We ran optB86b-vdW on Y₃Ag₂In intermetallic (P4/mmm, no. 123) and found that its calculated Eg is 0.00 eV. We ran HSE06 hybrid DFT on ScInN₂ (scandium indium nitride) (R-3m, no. 166) (pressure: 4 GPa) and found that its calculated Eg is 3.13 eV. When Lu2O2S (P-3m1) (on the lattice of Sc2O2S) is calculated with DFT-LDA, the calculated Eg is 2.88 eV. Measurements on unstrained Lu2O2S (P-3m1) find a band gap of 4.48 eV (powder, diffuse reflectance). When NiAs-type aluminium phosphide (pressure: 2 GPa) is calculated with HSE06 hybrid DFT, the calculated Eg is 0.00 eV. In experiments on AlP (phase not stated) at ambient pressure, the band gap is 2.45 eV (approximate). We ran HSEsol on TiMo₃CN₃ (Pm-3m, no. 221) (fixed TiNb₃CN₃ cell) and found that its calculated Eg is 0.00 eV. When BiSbO4 (I41/a) (on the lattice of BiVO4) is calculated with HSE06 hybrid DFT, the calculated Eg is 3.79 eV. When CsLi₃Br₄ (cesium lithium bromide) (Pm-3m, no. 221) is calculated with HSE06@PBE, the calculated Eg is 4.03 eV. We ran RS-DDH on Ga₂AlP₂As (I-4m2, no. 119) and found that its calculated Eg is 2.02 eV. When MnP-type PtGe (Pnma) (-1.5% biaxial strain in the (100) plane) is calculated with HSE12s+SOC, the calculated Eg is 0.00 eV. In the lab, unstrained PtGe (B31, Pnma) shows a band gap of 0 eV (a metal, no gap). We ran TASK on Ag₂ZnSiS₂TeSe (P1, no. 1) and found that its calculated Eg is 1.81 eV. We ran HSE06 hybrid DFT on magnesia (Fm-3m, no. 225) (+1.6% [110] uniaxial strain) and found that its calculated Eg is 6.35 eV. Measurements on unstrained MgO (Fm-3m) find a band gap of 7.8 eV (direct). We ran r2SCAN+SOC on Cd₃SnS₄ (cadmium tin sulfide) (I-42m, no. 121) and found that its calculated Eg is 1.52 eV. We ran HISS on Zr₃Ga intermetallic (Pm-3m, no. 221) and found that its calculated Eg is 0.00 eV. We ran HSE12 on WMo₃C₄ (tungsten molybdenum carbide) (P-6m2, no. 187) and found that its calculated Eg is 0.00 eV. We ran HSE06 hybrid DFT on TiTaN2 (Pmmn) (on the lattice of TiMoN2) and found that its calculated Eg is 0.00 eV. We ran r2SCAN+rVV10 on Pt3GeSe4Te4 (Cm) and found that its calculated Eg is 0.00 eV. When SrMnSn intermetallic (P4/nmm, no. 129) (fixed BaMnSn cell) is calculated with HISS, the calculated Eg is 0.30 eV. We ran HISS on WAl₅ intermetallic (R-3c, no. 167) and found that its calculated Eg is 0.00 eV. We ran DFT (PBEsol) on AgInSn (R-3m) and found that its calculated Eg is 0.00 eV. We ran SCAN on Al2CS (P-4m2) and found that its calculated Eg is 0.78 eV. We ran AM05 on MgPb₂SSe₂ (P-3m1, no. 164) and found that its calculated Eg is 0.50 eV. When KAgF₂ (potassium silver fluoride) (P6₃/mmc, no. 194) is calculated with HLE16, the calculated Eg is 4.82 eV. When Ni₃Co intermetallic (Pm-3m, no. 221) (fixed Ni₃Sn cell) is calculated with HSE06 hybrid DFT, the calculated Eg is 0.00 eV. We ran DFT (PBEsol) on ScCu₂YO₄ (scandium copper yttrium oxide) (P-3m1, no. 164) (fixed ScCu₂InO₄ cell) and found that its calculated Eg is 2.41 eV.